With DFT (PBEsol), we obtain for Cs4Cu4Te3Se (Cm, no. 8) (-4.5% [100] uniaxial strain, lateral dimensions fixed) a computed smallest direct gap of 1.377 eV.
With r2SCAN meta-GGA, we obtain for FeIn2Si (P63/mmc, no. 194) (remark: doubtful: it relaxed to a cell whose proportions differ from the given one's by over 8%) an energy of formation of 0.23 eV/atom.
With HSE06 hybrid DFT, we obtain for LaPtSn (P-6m2) (-2.4% biaxial strain in the (11-20) plane) a volume of 24.3 Å³/atom. In experiments on unstrained LaPtSn (Pnma), the volume is 23.63 Å³/atom (diffraction).
With r2SCAN meta-GGA, we obtain for BaIn2TeSe3 (C2, no. 5) ((100) plane strained biaxially by -1%) an energy relative to the unstrained cell of 0.984 meV/atom and a mean in-plane stress, positive in tension of -0.473 GPa.
Calculations on VPd2Au (P4/mmm) with PET-OMAD-S (machine-learned potential) yield a shear modulus (Hill average) of 64.87 GPa, a Young's modulus (Hill average) of 174.9 GPa, an elastic constant C11 of 310.5 GPa, an elastic constant C12 of 110.3 GPa, an elastic constant C13 of 157.1 GPa and an elastic constant C33 of 259.6 GPa.
With HSE06 hybrid DFT, we obtain for Pd2AlGa (P4/mmm) a computed band gap of 0.00 eV.
With DFT (PBEsol), we obtain for SrAlGaSe4 (Ama2) (on the lattice of BaAlGaSe4) a lowest optical phonon at the zone centre (negative if imaginary) of 37.14 cm⁻¹, a mean electronic relative permittivity of 5.835 and a long-wavelength refractive index (mean over directions) of 2.416.
Calculations on Li2HfP2 (P-3m1, no. 164) with BEEF-vdW yield a bulk modulus of 73 GPa.